Calculated properties

Within DFT (LDA), Se substituting for I (site 1 of 2) in beta-BiI (C2/m) (1 in 12) is found to have a theoretical widest gap in the density of states around EF of 0.407 eV and a theoretical E_gap (HOMO-LUMO) of 0.000 eV. Experiment gives BiI (C2/m) a band gap of 0.12 eV (at 316 K, by angle-resolved photoemission, on a single crystal).